Computed values

Within DFT (LDA), α-TiCl3 (R-3, rhombohedral) is found to have a total magnetic moment per atom of 0.25 Bohr magnetons per atom.
The (100) surface of ThOSe (P4/nmm) (10.0 Å film) was studied in DFT (r2SCAN), where its calculated minimum direct energy gap equals 1.835 eV. As measured, bulk ThOSe (P4/nmm) has a band gap of 1.65 eV (single crystal, single-crystal optical absorption).
Within DFT (r2SCAN), the CoAg (11-20) surface (R-3m, rhombohedral) (9.5 Å film) is found to have a work function of 4.12 eV.
Within PBE+D3(BJ), a two-dimensional structure of Sb2Se3 (Pnma, orthorhombic) (1 layer) is found to have a cleavage energy E_cl of 0.54 J/m^2.
the TaNbC2 (11-20) surface (P-6m2, hexagonal) (3.7 Å film) was studied in DFT (r2SCAN), where its work function equals 3.90 eV.
Within DFT (PBE), Ta2CuPtAl4 (Cmmm, orthorhombic) is found to have an average volume per atom of 15.9 Å³ per atom.
the TiCoSi (100) surface (Pnma, orthorhombic) (12.2 Å film) was studied in DFT (PBEsol), where its work function equals 4.86 eV.
Within DFT (LDA), the (110) surface of Pb2SSe (P4/mmm) (9.0 Å film) is found to have an electron affinity (EA) of 3.89 eV.
Within PBE+D3(BJ), a sheet of MoPI (P63mc) (2 layers) is found to have an average distance from each atom to its closest neighbor of 2.553 Å, a thickness t measured between outermost atomic centres of 9.709 Å and a mean interlayer d-spacing of 6.220 Å.
Li3NbTeS3 (R3m, rhombohedral) was studied in DFT (PBE), where its m_h* (harmonic average over directions) equals 1.865 m_e, its Hill-averaged shear modulus G_H equals 6.11 GPa, its Hill-averaged Young's modulus equals 15.27 GPa, its highest Γ-point phonon frequency of the simulation cell equals 463.7 cm⁻¹, its mixing enthalpy with respect to P-43m Li3NbS4 and P-43m Li3NbTe4 equals -9.335 meV/atom and its isotropic Poisson ratio (VRH) equals 0.250.
Within r2SCAN+rVV10, a two-dimensional structure of Ti3SnS8 (P-3m1, trigonal) (2 layers) is found to have an E_vac − E_VBM of 6.45 eV.
Within DFT (PBEsol), the Y2Sc3N5 (010) surface (Immm, orthorhombic) (4.6 Å film) is found to have an electron affinity (EA) of 2.66 eV.
Within DFT (PBE), neutral antisite cobalt on the titanium sublattice in TiNbCo4 (F-43m, cubic) (24-atom cell) (remark: doubtful) is found to have a total spin moment per cell of 7.903 μB.
the body-centered cubic Ta (110) surface (7.0 Å film) was studied in DFT (PBEsol), where its E_surf equals 2.60 J/m^2. As measured, Ta (bcc, Im-3m) has a mean surface energy of 2.8 J/m².
Within PET-OMat-S (machine-learned potential), the Pt2Ni3 (100) surface (C2/m, monoclinic) (7.5 Å film) is found to have an E_surf of 2.40 J/m^2.
The neutral nitrogen vacancy in Ge3N4 (I-43d, cubic) (28-atom cell) was studied in revPBE (remark: doubtful), where its total spin moment per cell equals 0.111 μB and its maximum site-projected spin moment equals 0.005 μB.
Within PBEsol+D3, a two-dimensional structure of GeSSe (P3m1, trigonal) (4 layers) (remark: doubtful) is found to have a work function of 5.98 eV.
Within DFT (PBE), TiSiO4 (Cmmm, orthorhombic) is found to have an a of 6.307 Å, a cell length b of 6.371 Å and a cell length c of 2.812 Å.
A two-dimensional structure of Bi4SeTe5 (Pm, monoclinic) (1 layer) was studied in PBE+D3(BJ) (remark: doubtful), where its E_vac − E_VBM equals 5.56 eV.
Within DFT (r2SCAN), the neutral germanium vacancy in L21 Ni2ZnGe (32-atom cell) is found to have a DOS near E_F (about ±0.4 eV) of 0.493 states/eV per atom.
The (11-20) surface of Si2CGe (P3m1) (10.3 Å film) was studied in SCAN, where its work function equals 4.48 eV.
FeB-type TiSi was studied in DFT (LDA), where its DOS near E_F (about ±0.4 eV) equals 0.393 states/eV per atom.
NbVC (P3m1, trigonal) was studied in PET-OMat-S (machine-learned potential), where its elastic tensor component C44 equals 55.68 GPa, its isotropic Poisson ratio (VRH) equals 0.338, its longitudinal wave velocity of the polycrystalline aggregate equals 6.710 km/s, its polycrystalline transverse sound velocity equals 3.322 km/s and its Debye temperature from elastic wave velocities equals 476.7 K.
Within optB88-vdW, the neutral tantalum vacancy (site 2 of 2) in Ta3NbS8 (C2/m, monoclinic) (24-atom cell) (remark: doubtful: the average over energy may be far from the value at the Fermi level itself, and can even change the other way) is found to have a DOS near E_F (about ±0.4 eV) of 0.439 states/eV per atom.